orthorhombic TiPt3Au2 (space group No. 65) | EAM (force field) (remark: without LO-TO splitting) | highest Γ-point phonon frequency: 217 1/cm
tetragonal TiTa2Si2 (space group No. 127) | MACE-MPA-0 (machine-learned potential) (remark: without LO-TO splitting) | highest Γ-point phonon frequency: 452 1/cm
chalcopyrite MgSiN2 (space group I-42d), -2.4% biaxial strain in the (001) plane | PBEsol (remark: without LO-TO splitting) | highest Γ-point phonon frequency: 875 1/cm; vs measured: unstrained MgSiN2 (wurtzite-derived orthorhombic, Pna21): highest zone-centre phonon 1026 cm⁻¹ (powder, Raman)
tetragonal CsCu2P (space group No. 141) | MACE-MPA-0 (machine-learned potential) (remark: without LO-TO splitting) | highest Γ-point phonon frequency: 449 1/cm
rhombohedral Ge7S5Se2 (space group No. 166) | PET-OMat-S (machine-learned potential) (remark: without LO-TO splitting) | highest Γ-point phonon frequency: 236 1/cm
cubic MoCoIrGe (space group No. 216) | PET-OMat-S (machine-learned potential) (remark: without LO-TO splitting) | highest Γ-point phonon frequency: 229 1/cm
BaSi4O9 (space group C2) | PBEsol (remark: without LO-TO splitting) | highest Γ-point phonon frequency: 1007 1/cm
cubic Mn8C (space group No. 225) | PBEsol (remark: doubtful; without LO-TO splitting) | highest Γ-point phonon frequency: 735 1/cm
RbTiPO5 (space group Pna21) | r2SCAN (remark: without LO-TO splitting) | highest Γ-point phonon frequency: 1117 1/cm
tetragonal BaMgAl3 (space group No. 119) | HISS (remark: without LO-TO splitting) | highest Γ-point phonon frequency: 323 1/cm
tetragonal ZrNi4S4 (space group No. 121) | SevenNet-l3i5 (machine-learned potential) (remark: without LO-TO splitting) | highest Γ-point phonon frequency: 400 1/cm
hexagonal close-packed nickel, -1% biaxial strain in the (10-10) plane | MEAM (force field) (remark: without LO-TO splitting) | highest Γ-point phonon frequency: 323 1/cm
rhombohedral NaNCO (space group No. 160), +2.4% biaxial strain in the (0001) plane | PBEsol (remark: without LO-TO splitting) | highest Γ-point phonon frequency: 2255 1/cm
TaNb2W4Ru (space group R-3m) | HSE06 (remark: without LO-TO splitting) | highest Γ-point phonon frequency: 248 1/cm
tetragonal AgGa2PSe2 (space group No. 119) | PET-OMat-S (machine-learned potential) (remark: without LO-TO splitting) | highest Γ-point phonon frequency: 339 1/cm
orthorhombic HfTi3SiC2 (space group No. 63) | MACE-MPA-0 (machine-learned potential) (remark: without LO-TO splitting) | highest Γ-point phonon frequency: 574 1/cm
tetragonal ordered Mg0.5Hg0.25Zn0.25S (space group No. 121) | PBEsol (remark: without LO-TO splitting) | highest Γ-point phonon frequency: 348 1/cm
orthorhombic CBr2Se4 (space group No. 33), at 0.5 GPa | r2SCAN+D3(BJ) (remark: without LO-TO splitting) | highest Γ-point phonon frequency: 900 1/cm
tetragonal CoGaGe (space group No. 129) | MACE-MPA-0 (machine-learned potential) (remark: without LO-TO splitting) | highest Γ-point phonon frequency: 238 1/cm
Sc2Ir3Pb2 (space group R3m) | MACE-MPA-0 (machine-learned potential) (remark: without LO-TO splitting) | highest Γ-point phonon frequency: 216 1/cm
tetragonal Ti5Nb4Ir (space group No. 123) | HSE06 (remark: doubtful: it relaxed to a cell whose proportions differ from the given one's by over 8%; without LO-TO splitting) | highest Γ-point phonon frequency: 318 1/cm
tetragonal SrPdPb3 (space group No. 107) | HSE06 (remark: without LO-TO splitting) | highest Γ-point phonon frequency: 155 1/cm
orthorhombic TiTaCo4Pt2 (space group No. 25) | EAM (force field) (remark: without LO-TO splitting) | highest Γ-point phonon frequency: 297 1/cm
monoclinic HfRh2Al5 (space group No. 8) | PET-OMAD-S (machine-learned potential) (remark: without LO-TO splitting) | highest Γ-point phonon frequency: 383 1/cm
orthorhombic YInPb2O7 (space group No. 74) | PET-OMat-S (machine-learned potential) (remark: without LO-TO splitting) | highest Γ-point phonon frequency: 615 1/cm
triclinic C26H26S2 (space group No. 2) | SevenNet-0+D3(BJ) (machine-learned potential) (remark: doubtful: it relaxed to a cell whose proportions differ from the given one's by over 8%; without LO-TO splitting) | highest Γ-point phonon frequency: 3155 1/cm
tetragonal Mg3PtAu2 (space group No. 123) | PET-OMAD-S (machine-learned potential) (remark: without LO-TO splitting) | highest Γ-point phonon frequency: 284 1/cm
orthorhombic Li8SnPbO8 (space group No. 38) | MACE-MPA-0 (machine-learned potential) (remark: without LO-TO splitting) | highest Γ-point phonon frequency: 627 1/cm
tetragonal Pd2CuSn (space group No. 123) | r2SCAN (remark: without LO-TO splitting) | highest Γ-point phonon frequency: 200 1/cm
monoclinic ordered Ga0.6Al0.4P0.8Sb0.2 (space group No. 8) | PET-OMat-S (machine-learned potential) (remark: without LO-TO splitting) | highest Γ-point phonon frequency: 423 1/cm
hexagonal Zr2CoAs2 (space group No. 194) | SevenNet-l3i5 (machine-learned potential) (remark: without LO-TO splitting) | highest Γ-point phonon frequency: 305 1/cm
NbW2MoTe8 (space group P3m1) | rVV10 (remark: without LO-TO splitting) | highest Γ-point phonon frequency: 265 1/cm